Simulation summary

NiPd2Sn (P4/mmm) by TM -> volume 14.8 Å³ per atom
CrO2Sr (P4/mmm), (100)-plane biaxial strain: +1% by DFT (PBEsol) -> volume 13.2 Å³ per atom
cesium hexafluorosilicate (Fm-3m), (111)-plane biaxial strain: -1% by DFT (PBEsol) -> volume 19.1 Å³ per atom [lab value: unstrained Cs2SiF6 (Fm-3m): volume = 19.52 Å³/atom (diffraction)]
NbS4Se4W3 (Imm2), +2% axial strain in the [001] direction by GFN1-xTB (tight binding) -> volume 17.8 Å³ per atom
hafnium triselenide (Cmcm), (010)-plane biaxial strain: -1% by r2SCAN+D3(BJ) -> volume 23.5 Å³ per atom
As2HfMn2 (I4/mmm), (110)-plane biaxial strain: +0.5% by PET-OMat-S (machine-learned potential) -> volume 15.1 Å³ per atom
CrSe4V4 (I4/m) by PET-OMat-S (machine-learned potential) -> volume 16.8 Å³ per atom
LaCu2O4 (I41/a) by SevenNet-l3i5 (machine-learned potential) -> volume 12.3 Å³ per atom
CsO4Rb2Re (P-42_1m) by DFT (PBEsol) -> volume 21.6 Å³ per atom
Co2In4LiTi4 (P2/m) by BEEF-vdW -> volume 18.1 Å³ per atom
In2Ir2MgNb3Ni (Amm2) by HSE06 hybrid DFT -> volume 16.5 Å³ per atom
C2N2NbTi3 (R-3m), external pressure of 6 GPa by GFN1-xTB (tight binding) -> volume 8.9 Å³ per atom
TaW2 (P6_3/mmc) by HSE06 hybrid DFT -> volume 17.3 Å³ per atom
C8H8BrNO2 (P2_1) by r2SCAN+D3(BJ)-ATM -> volume 10.4 Å³ per atom [lab value: volume = 10.97 Å³/atom (296 K, diffraction)]
Si7Sn (P-4m2) by r2SCAN meta-GGA -> volume 21.7 Å³ per atom
C7H8S (P2_1), external pressure of 6 GPa by r2SCAN+rVV10 -> volume 7.9 Å³ per atom
Ga2SeY2 (R-3m) by DFT-LDA -> volume 21.0 Å³ per atom
Ac2FeNaSe6 (Fm-3m) by r2SCAN meta-GGA -> volume 25.1 Å³ per atom
Co2Fe4MnPt (I4/mmm) by DFT (PBEsol) -> volume 11.9 Å³ per atom
C2GaSTi4 (P-6m2) by SG4 -> volume 12.7 Å³ per atom
PtRu9 (P-6m2), external pressure of 10 GPa by PET-MAD-S 1.6 (machine-learned potential) -> volume 13.2 Å³ per atom
β-WB (Cmcm), +2.4% biaxial strain in the (001) plane by r2SCAN meta-GGA -> volume 10.6 Å³ per atom [lab value: unstrained WB (I41/amd): volume = 10.27 Å³/atom (diffraction)]
C8H6Se2 (P2_1/c), external pressure of 6 GPa by PET-OMat-S+D3(BJ) (machine-learned potential) -> volume 9.5 Å³ per atom
SrLa2Al2Ge4 (P-1), C2/m order by PET-MAD-S 1.6 (machine-learned potential) -> volume 23.8 Å³ per atom
AuCu3 (I4/mmm) by PET-OMat-S (machine-learned potential) -> volume 13.4 Å³ per atom [lab value: AuCu3 (Pm-3m): volume = 13.08 Å³/atom (diffraction)]
Al5AsP2Sb2 (R3m), R3m ordering, 29% unlike pairs by DFT (PBEsol) -> volume 24.3 Å³ per atom
Ba4ISbTe2 (P2) by r2SCAN meta-GGA -> volume 44.8 Å³ per atom
CuPd3Pt2 (P4/mmm), -0.8% axial strain in the [100] direction by r2SCAN meta-GGA -> volume 14.4 Å³ per atom
BaPb2Te3 (P-3m1) by r2SCAN meta-GGA -> volume 37.9 Å³ per atom
CoNi5S8 (F-43m) by r2SCAN meta-GGA -> volume 14.6 Å³ per atom
BaAl2In2O7 (P63/m), at 4.5 GPa by HSEsol -> volume 13.2 Å³ per atom
Ba4O10Zr3 (I4/mmm), external pressure of 4 GPa by r2SCAN meta-GGA -> volume 15.3 Å³ per atom